Calculated properties

GGA-PBEsol gives a neutral O interstitial defect (O_i) in rhombohedral Li4RuH6 (R-3c) (44-atom host supercell) a calculated largest spacing between adjacent energy levels near the Fermi level of 2.105 eV and a calculated E_LUMO − E_HOMO of 2.105 eV. HSE06 hybrid DFT predicts that a neutral Cs self-interstitial (Cs_i) in trigonal CsPbBiCl6 (P312) (27-atom host supercell) has a calculated largest spacing between adjacent energy levels near the Fermi level of 3.849 eV, a calculated E_LUMO − E_HOMO of 0.117 eV, a net magnetic moment of the simulation cell (spin only) of 1 μB and a largest single-site spin moment (m_max) of 0.114 μB. DD-RSH-CAM predicts that Hf substituting for La in MgLa2SnO6 (R-3) (1 in 6) has a calculated largest spacing between adjacent energy levels near the Fermi level of 2.678 eV, a calculated E_LUMO − E_HOMO of 1.972 eV, a net magnetic moment of the simulation cell (spin only) of 1 μB and a largest single-site spin moment (m_max) of 0.370 μB. TASK gives a neutral Na vacancy in Na2Li2HfO4 (C2/m) (27-atom cell) a calculated largest spacing between adjacent energy levels near the Fermi level of 5.661 eV and a calculated E_LUMO − E_HOMO of 0.000 eV. r2SCAN-L predicts that a neutral Li-on-Ag antisite (site 1 of 2) in LiAg2BiCl6 (R3) (30-atom cell) (remark: doubtful: the cell isn't fully relaxed) has a calculated largest spacing between adjacent energy levels near the Fermi level of 3.267 eV and a calculated E_LUMO − E_HOMO of 3.267 eV. HSE06 hybrid DFT predicts that a neutral Pb vacancy (V_Pb) (site 1 of 4) in orthorhombic Pb6SeTe5 (Pmmm) (24-atom host supercell) has a calculated largest spacing between adjacent energy levels near the Fermi level of 1.201 eV and a calculated E_LUMO − E_HOMO of 0.000 eV. HSEsol predicts that a neutral O interstitial in MgHgSe2 (Pmn21) (32-atom cell) has a calculated largest spacing between adjacent energy levels near the Fermi level of 1.235 eV and a calculated E_LUMO − E_HOMO of 1.235 eV. rVV10 gives CaInCl3 (Cmcm) a calculated largest spacing between adjacent energy levels near the Fermi level of 3.203 eV and a calculated E_LUMO − E_HOMO of 3.203 eV. HSE06 hybrid DFT gives monoclinic InGaAl3As5 (Cm) a calculated largest spacing between adjacent energy levels near the Fermi level of 1.917 eV and a calculated E_LUMO − E_HOMO of 1.917 eV. r2SCAN meta-GGA gives F substituting for O (next to 1 Fe and 1 Ti) in SrBiFeTiO6 (R3) (1 in 24) (remark: not the ground state) a calculated largest spacing between adjacent energy levels near the Fermi level of 1.257 eV and a calculated E_LUMO − E_HOMO of 0.000 eV. HSE06 hybrid DFT gives Cr replacing Ge (Cr_Ge) in α-GeTe (R3m) (3.7% Cr substitution) (remark: doubtful: the k-mesh, or the interpolation on it, may be too coarse) a calculated largest spacing between adjacent energy levels near the Fermi level of 0.618 eV and a calculated E_LUMO − E_HOMO of 0.618 eV. Experimentally, undoped GeTe (R3m) has an optical gap of 0.5 eV. DD-r2SCANH gives As substituting for P in Mg2BiPO6 (Cmcm) (1 in 4) a calculated largest spacing between adjacent energy levels near the Fermi level of 6.473 eV and a calculated E_LUMO − E_HOMO of 6.473 eV. TPSSh predicts that Pb replacing Ag (Pb_Ag) in monoclinic RbAg2PS2Se2 (C2) (substituted fraction x = 1/8) has a calculated largest spacing between adjacent energy levels near the Fermi level of 0.950 eV, a calculated E_LUMO − E_HOMO of 0.773 eV, a net magnetic moment of the simulation cell (spin only) of 1 μB and a largest single-site spin moment (m_max) of 0.208 μB. GGA-PBEsol predicts that N replacing O (N_O) (site 1 of 3) in tetragonal AlHfNbO6 (P42nm) (8.33% N substitution) (remark: doubtful) has a calculated largest spacing between adjacent energy levels near the Fermi level of 1.304 eV. GGA-PBEsol gives neutral Sr on the Cs site (Sr_Cs) in tetragonal CsSrF3 (P4/mbm) (40-atom host supercell) a calculated largest spacing between adjacent energy levels near the Fermi level of 5.896 eV and a calculated E_LUMO − E_HOMO of 0.000 eV. HSE12s predicts that a neutral S vacancy (V_S) (2-fold site) in triclinic AuSbS2 (P-1) (32-atom host supercell) has a calculated largest spacing between adjacent energy levels near the Fermi level of 1.510 eV and a calculated E_LUMO − E_HOMO of 1.510 eV. HSE06 hybrid DFT gives orthorhombic NiVO4 (Imma) a calculated largest spacing between adjacent energy levels near the Fermi level of 2.043 eV, a calculated E_LUMO − E_HOMO of 2.043 eV and a largest single-site spin moment (m_max) of 0.940 μB. HSE06 hybrid DFT predicts that tetragonal MgZn3S4 (I-42m) has a calculated largest spacing between adjacent energy levels near the Fermi level of 3.634 eV and a calculated E_LUMO − E_HOMO of 3.634 eV. As measured, Zn0.75Mg0.25S (alloy, P63mc) has a band gap of 3.95 eV (film, 300 K, optical transmission). PBEsol+D3(BJ) gives Cl replacing S (Cl_S) (next to 4 Cd) in trigonal CdZnSSe (P3m1) (6.25% Cl substitution) a calculated largest spacing between adjacent energy levels near the Fermi level of 0.476 eV and a calculated E_LUMO − E_HOMO of 0.000 eV. In the lab, Cd0.5Zn0.5S0.5Se0.5 (wurtzite, P63mc) shows a band gap of 2.45 eV (film, 300 K, optical transmission). RS-DDH predicts that monoclinic Ga7P6As (Cm) has a calculated largest spacing between adjacent energy levels near the Fermi level of 2.029 eV and a calculated E_LUMO − E_HOMO of 2.029 eV. DD-r2SCANH predicts that Ag substituting for Na in NaBa3BiO6 (R-3c) (1 in 4) has a calculated largest spacing between adjacent energy levels near the Fermi level of 3.956 eV and a calculated E_LUMO − E_HOMO of 3.956 eV. PBE0 predicts that substitutional Ti (Ti_Si) in cubic Si (Ia-3) (substituted fraction x = 1/64) (remark: doubtful: the k-mesh, or the interpolation on it, may be too coarse) has a calculated largest spacing between adjacent energy levels near the Fermi level of 0.989 eV and a calculated E_LUMO − E_HOMO of 0.989 eV. As measured, undoped Si (Ia-3) has a band gap of 0.03 eV (far-infrared transmission). DD-r2SCANH gives S replacing O (S_O) (site 1 of 4) in monoclinic Na2ZnGeO4 (Pc) (substituted fraction x = 1/16) a calculated largest spacing between adjacent energy levels near the Fermi level of 5.715 eV and a calculated E_LUMO − E_HOMO of 5.715 eV. GGA-PBEsol gives a neutral Se vacancy (V_Se) (site 2 of 2) in tetragonal CsRbLi2Se2 (P4mm) (48-atom host supercell) a calculated largest spacing between adjacent energy levels near the Fermi level of 1.806 eV and a calculated E_LUMO − E_HOMO of 0.629 eV. HSE06+D3(BJ) gives Ga5Al3Se7S (P3m1) a calculated largest spacing between adjacent energy levels near the Fermi level of 1.769 eV and a calculated E_LUMO − E_HOMO of 1.769 eV. DD-RSH-CAM gives P replacing Se (P_Se) in tetragonal CdInAlSe4 (I-4) (substituted fraction x = 1/20) a calculated largest spacing between adjacent energy levels near the Fermi level of 2.259 eV, a calculated E_LUMO − E_HOMO of 2.259 eV, a net magnetic moment of the simulation cell (spin only) of 1 μB and a largest single-site spin moment (m_max) of 0.374 μB. HSE12s predicts that tetragonal Mg3BN3 (P4/mmm) has a calculated largest spacing between adjacent energy levels near the Fermi level of 1.234 eV and a calculated E_LUMO − E_HOMO of 1.234 eV. HSE06 hybrid DFT gives In replacing Mn (In_Mn) (8-fold site) in rhombohedral La3Mn2Sb3O14 (R-3m) (substituted fraction x = 1/4) (remark: doubtful: the moment doesn't fit the electron count, so bands are partly filled on this k-mesh) a calculated largest spacing between adjacent energy levels near the Fermi level of 1.627 eV, a calculated E_LUMO − E_HOMO of 0.000 eV, a net magnetic moment of the simulation cell (spin only) of 15.5 μB and a largest single-site spin moment (m_max) of 4.588 μB. B3LYP predicts that monoclinic Cd2Sn2PAs3 (C2) has a calculated largest spacing between adjacent energy levels near the Fermi level of 0.478 eV and a calculated E_LUMO − E_HOMO of 0.478 eV. M08-SO predicts that Al replacing Ga (Al_Ga) in tetragonal AgGaSe2 (P-4m2) (substituted fraction x = 1/8) has a calculated largest spacing between adjacent energy levels near the Fermi level of 2.740 eV and a calculated E_LUMO − E_HOMO of 2.740 eV. As measured, undoped AgGaSe2 (I-42d) has a band gap of 1.8 eV. DFT-LDA predicts that Ge substituting for Sn in Cu2ZnSnS4 (P-42c) (1 in 4) has a calculated largest spacing between adjacent energy levels near the Fermi level of 0.374 eV and a calculated E_LUMO − E_HOMO of 0.374 eV. GGA-PBEsol gives a neutral O vacancy (V_O) (site 4 of 4) in monoclinic MgO8Cl2 (P21/c) (44-atom host supercell) a calculated largest spacing between adjacent energy levels near the Fermi level of 4.844 eV and a calculated E_LUMO − E_HOMO of 4.844 eV.